{"compound": "defect chalcopyrite CdGa2S4", "experiment": "volume = 22.37 Å³/atom (diffraction)", "method": "vdW-DF-cx", "volume [Å³/atom]": 22}
{"compound": "rock-salt ScN", "space_group": "Fm-3m", "experiment": "formation enthalpy = -313.8 kJ/mol (298.15 K)", "method": "DFT-PBE", "formation energy [eV/atom]": -1.9}
{"compound": "Ca5(BO3)3F", "space_group": "Cm", "experiment": "volume = 12.59 Å³/atom (diffraction)", "method": "r²SCAN+D3", "volume [Å³/atom]": 12}
{"compound": "CsCeCdSe3", "space_group": "Cmcm", "experiment": "volume = 32.91 Å³/atom (153 K, diffraction)", "method": "DFT-PBEsol", "volume [Å³/atom]": 32}
{"compound": "Cr5Si3", "space_group": "I4/mcm", "experiment": "volume = 12.18 Å³/atom (diffraction)", "method": "r²SCAN+D4", "volume [Å³/atom]": 12}
{"compound": "hexagonal ZnS", "experiment": "band gap = 3.91 eV (2H, 2 K, gap at Gamma)", "method": "DFT (LDA)", "computed least direct gap [eV]": 2.19}
{"compound": "corundum-type V2O3", "space_group": "R-3c", "experiment": "V2O3 (C2/c): band gap = 0.6 eV (at an unstated temperature)", "method": "PBE+D3", "computed band gap [eV]": 0.0}
{"compound": "V5Ge3", "space_group": "I4/mcm", "method": "B3LYP", "spin moment of V [μB]": 1.77}
{"compound": "scheelite-type PbMoO4", "method": "r²SCAN+rVV10", "cohesive energy [eV per atom]": 5.42}
{"compound": "scacchite (MnCl2)", "experiment": "a = 3.706, c = 17.569 Å (CdCl2 type (C19), 298 K, X-ray powder diffraction)", "method": "SCAN", "lattice constant a [Å]": 3.674, "lattice constant c [Å]": 17.917}
{"compound": "rhombohedral B4C", "experiment": "a = 5.598, c = 12.12 Å (boron carbide type)", "method": "revTPSS", "lattice constant a [Å]": 5.622, "lattice constant c [Å]": 12.070}
{"compound": "tetragonal CsO2", "method": "revTPSS", "remark": "in its own antiferromagnetic order", "net magnetic moment [μB/atom]": 0.0}
{"compound": "YbAgGe", "space_group": "P-62m", "experiment": "ordered moment = 1.62 μB (for Yb, neutron diffraction)", "method": "MS2", "spin moment of Yb [μB]": 0.43}
{"compound": "orthorhombic LiCuVO4", "method": "r²SCAN+U", "formation energy [eV/atom]": -2.0}
{"compound": "MnP-type NiSi", "experiment": "bulk modulus = 165 GPa (powder, 300 K, synchrotron X-ray diffraction in a diamond anvil cell)", "method": "PET-MAD, Reuss's bound at 300 K, on a structure that the potential relaxed and DFT didn't", "bulk modulus [GPa]": 158}
{"compound": "A15 V3Si", "experiment": "volume = 13.03 Å³/atom (diffraction)", "method": "DFT-r2SCAN", "volume [Å³/atom]": 13}